First-principles data

According to SevenNet-l3i5 (machine-learned potential), Nb2O5 in Cmmm has a mean atomic volume of 14 Å3/atom. When Nb2O5 (C2/c) is measured, the volume is 11.91 Å³/atom (diffraction).

At the LDA level, Zn2SO4 in P2/c (ε_biax = +1.5% in the (001) plane) shows an orientationally averaged effective hole mass (harmonic average) of 0.630 m_e, a strain energy of 1.609 meV/atom and an average in-plane stress (tensile positive) of 1.288 GPa.

According to WC, cuprite (Cu2O) has an elastic tensor component C11 of 126.0 GPa, an elastic tensor component C12 of 123.0 GPa and an elastic tensor component C44 of -8.14 GPa. In the lab, it shows a C11 of 121 GPa, a C12 of 100.3 GPa (pulse-echo) and a C44 of 13.6 GPa (cuprite, 293 K).

At the r2SCAN+D3(BJ) level, niobium molybdenum selenide (NbMo3Se8) in Pmm2 (ε_biax = -1.5% in the (001) plane) (remark: doubtful) shows an average DOS within approximately ±0.4 eV of the Fermi level of 0.257 states/eV per atom.

At the PET-OMat-S (machine-learned potential) level, magnesium zinc indium nitride (Mg3Zn3In4N8) in C2 shows a Voigt–Reuss–Hill shear modulus of 27.58 GPa, a Young's modulus E in the Hill approximation of 72.41 GPa, a VRH Poisson's ratio of 0.313, a v_L (polycrystal) of 4.310 km/s, a v_t (polycrystal) of 2.249 km/s and a Debye temperature derived from elastic moduli of 309.2 K.

At the WC level, delta′-NbN (remark: doubtful: it includes the strain energy of another functional's geometry) shows an energy relative to the rock-salt phase of -166.4 meV/atom.

According to PBE+D3(BJ), trigonal Te in P3121 (ε_biax = -0.5% in the (10-10) plane) has a unit cell dimension c of 5.933 angstrom, a theoretical density of 6.707 g/cc, an average nearest-neighbor distance of 2.907 angstrom, a shortest bond length from Te to its first coordination sphere of 2.906 angstrom, a longest Te–neighbour distance in the first coordination sphere of 2.908 angstrom and an ε_zz (z normal to the (10-10) plane) of 0.597 %. Experiment gives unstrained Te (hexagonal, P3121) a = 4.45, c = 5.9 Å. Experiment gives unstrained Te (metallic, P3121) a density of 6.25 g/cm³ (293 K).

According to r²SCAN, ferruccite (NaBF4) in Cmcm has a formation energy of -3.2 eV/atom. As measured, it has a formation enthalpy of -1845 kJ/mol, or -3.187 eV/atom (298 K, Kubaschewski's thermochemical tables).

At the r²SCAN level, the Nb-Cu compound NbCu5 in P6322 shows a mean atomic volume of 13 Å3/atom.

According to PBE+D3(BJ), AsSb3Se3Te3 in R3m has a formation energy of -0.1 eV/atom.

At the PBEsol level, cesium titanium chromium fluoride (Cs3Ti2CrF12) in Amm2 shows a mean atomic volume of 18 Å3/atom.

At the PET-OMat-S (machine-learned potential) level, TaWSi2C4 in P3m1 (ε_biax = -0.8% in the (0001) plane) shows a mean atomic volume of 12 Å3/atom.

According to MS2, barium vanadium niobium oxide (Ba2VNbO6) in P4/mmm (uniaxial [001] strain of +1.5%, laterally clamped) (remark: doubtful) has a maximum local spin moment of 1.636 μB.

According to PBE, the V-Rh-Cd compound VRhCd2 in Fm-3m (remark: doubtful) has a theoretical density of 9.303 g/cc, an average nearest-neighbor distance of 2.800 angstrom, an a-axis lattice constant of 6.466 angstrom and a mean V-site bond distance (CN = 8) of 2.800 angstrom.

At the r2SCAN+D3(BJ) level, 6H-SiC in P63mc (+3% [0001] uniaxial strain) (remark: doubtful: the k-points may have missed a band edge, or a crossing of bands) shows an electron effective mass of 0.64 m_e. In experiments on unstrained SiC (6H, P63mc), the electron mass is 0.69 m_e.

At the PBEsol level, ZrGeO4 in I-4m2 shows a formation energy of -2.5 eV/atom.